orthorhombic Ni₂PdS₄ (space group Cmmm, #65), under an applied pressure of 3 GPa; HSE; calculated band-gap energy 0.00 eV
orthorhombic HfCuGaAl (space group Pmmm, #47); PET-MAD-S 1.6 (machine-learned potential); B_0 111 GPa
rhombohedral NiSnSb (space group R-3m, #166); GGA-PBEsol; bulk resistivity at room temperature 17.7 uOhm cm
monoclinic ordered Cs₁.₂₅K₀.₇₅S₀.₅Se₀.₅ (space group Cm, #8), [100] axis strained uniaxially by +1.2%; r²SCAN; a-axis length 19.11 Å; b-axis lattice constant 5.678 Å; lattice parameter c 9.825 Å; crystal density 3.176 g cm⁻³; mean distance to the closest neighbouring atom 3.420 Å; d_min(S–first shell) 3.318 Å
trigonal Mg₃Cd₃S₅Se (space group P3m1, #156); PBE0; calculated minimum vertical band gap 3.434 eV
Rb2CdZnF6 (space group Fm-3m); PET-MAD-S 1.6 (machine-learned potential); cell volume per atom 15.4 Å³ per atom
trigonal Ti₃S₃Se₂Te (space group P3m1, #156); GFN1-xTB (tight binding) (remark: doubtful: it relaxed to a cell whose proportions differ from the given one's by over 8%); cell volume per atom 17.9 Å³ per atom
orthorhombic FeMn₃B₂ (space group Fmm2, #42); GGA-PBEsol; enthalpy of formation -0.45 eV per atom
WRh2Ni (space group I4/mmm); GGA-PBEsol; elastic stiffness c13 242.2 GPa; elastic stiffness c33 448.2 GPa; elastic stiffness c44 168.5 GPa; ν (Hill average) 0.302; aggregate compressional wave velocity V_P 5.870 km/s; aggregate shear-wave velocity V_S 3.125 km/s
orthorhombic gallium monosulfide (space group Pnnm, #58); r2SCAN+D4; total (electronic + ionic) dielectric constant 10.1; vs observed: GaS (P63/mmc): static permittivity = 8.63 (average over crystal directions)
monoclinic Mg₂ZnAsClI₂ (space group Pm, #6); DFT-LDA; conduction-band effective mass 0.21 m0
tetragonal SrZnSi (space group I4₁md, #109); DFT-LDA (remark: doubtful: it includes the strain energy of another functional's geometry); enthalpy of formation -0.40 eV per atom
trigonal GaAl₂N₃ (space group P-3m1, #164), under an applied pressure of 2 GPa; HSE; calculated band-gap energy 4.38 eV; vs observed: GaAl2N3 (alloy, P63mc): band gap = 4.87 eV (film, optical transmittance and reflectance)
monoclinic NbSn₃Se₈ (space group P2/m, #10); DFT-LDA; density of states N(E) averaged over approximately E_F ± 0.4 eV 0.281 states/eV per atom
monoclinic LiAg₂NbSeS₃ (space group Cm, #8); PBE0; Γ-point frequency of the computational cell's topmost phonon branch 442.1 cm-1; mixing energy relative to LiAg₂NbSe₄ and LiAg₂NbS₄ in the P-42m structure -1.593 meV/atom
tetragonal Ni₃Ga₂Al (space group P4/mmm, #123); SCAN; calculated band-gap energy 0.00 eV
tetragonal ordered Mg₀.₆Zn₀.₄Te (space group I-4m2, #119); HSE; calculated band-gap energy 2.63 eV
HfSnPtSe5S (space group P1); rVV10; hole effective mass m_h* harmonically averaged over directions 0.402 m0; polycrystalline shear modulus in the Voigt-Reuss-Hill approximation 13.42 GPa; E_VRH 35.39 GPa; Γ-point frequency of the computational cell's topmost phonon branch 321.6 cm-1; ν (Hill average) 0.319
tetragonal ScAgSe₂ (space group P-42₁m, #113); r²SCAN; enthalpy of formation -1.26 eV per atom
orthorhombic Fe₃CoNi₂Zn₂N₂ (space group Fmmm, #69); PBEsol+DMFT; highest long-lived on-site d-electron moment in the paramagnetic (PM) phase 1.776 μ_B; maximum instantaneous local moment of a d shell 2.302 μ_B
trigonal WTiSe₃Te (space group P3m1, #156); rVV10; density of states N(E) averaged over approximately E_F ± 0.4 eV 0.437 states/eV per atom
CaScCu2Pb2 (space group P-3m1), +1.5% biaxial strain in the (0001) plane; GGA-PBEsol; density of states N(E) averaged over approximately E_F ± 0.2 eV 0.471 states/eV per atom; direction-averaged in-plane stress σ_ip (positive for tension) 1.829 GPa
Rb3TlCl4 (space group I4/mmm), -3% biaxial strain in the (100) plane; r²SCAN; lattice parameter c 12.73 Å; crystal density 3.731 g cm⁻³; mean distance to the closest neighbouring atom 3.169 Å; d_min(Tl–first shell) 3.146 Å; maximum distance from Tl to its first-shell neighbors 3.309 Å; relative change in the (100) interplanar spacing 0.855 %
ThSi2-type yttrium disilicide, ε_biax = +1.5% in the (001) plane, all other strains zero; HSE; lowest Γ-point phonon frequency excluding acoustic modes (imaginary reported as negative) 90.52 cm-1
monoclinic In₃BAs₃Sb (space group Pm, #6); r²SCAN; lowest Γ-point phonon frequency excluding acoustic modes (imaginary reported as negative) 21.20 cm-1
tetragonal zirconium orthosilicate (space group I-4m2, #119); r²SCAN; lowest Γ-point phonon frequency excluding acoustic modes (imaginary reported as negative) 118.3 cm-1
monoclinic ordered Ba₂Si₀.₅Ge₀.₅S₂Se₂ (space group Pm, #6), [010] axis strained uniaxially by -1.5%; HSE; calculated minimum vertical band gap 3.146 eV
rhombohedral TaSi₃C₄ (space group R3m, #160); PET-OMAD-S (machine-learned potential); lowest Γ-point phonon frequency excluding acoustic modes (imaginary reported as negative) 80.37 cm-1
Hf3CN2 (space group Immm), on the lattice of Hf3BN2; PET-OMAD-S (machine-learned potential); lowest Γ-point phonon frequency excluding acoustic modes (imaginary reported as negative) 125.5 cm-1
monoclinic TiCr₅ (space group C2/m, #12); SCAN (remark: doubtful: it includes the strain energy of another functional's geometry); enthalpy of formation 0.02 eV per atom
trigonal InBiCl₆ (space group P312, #149); rVV10; B_0 13 GPa
monoclinic In₂BiSbSe₄ (space group P2/m, #10); PET-OMAD-S (machine-learned potential); enthalpy of formation -0.34 eV per atom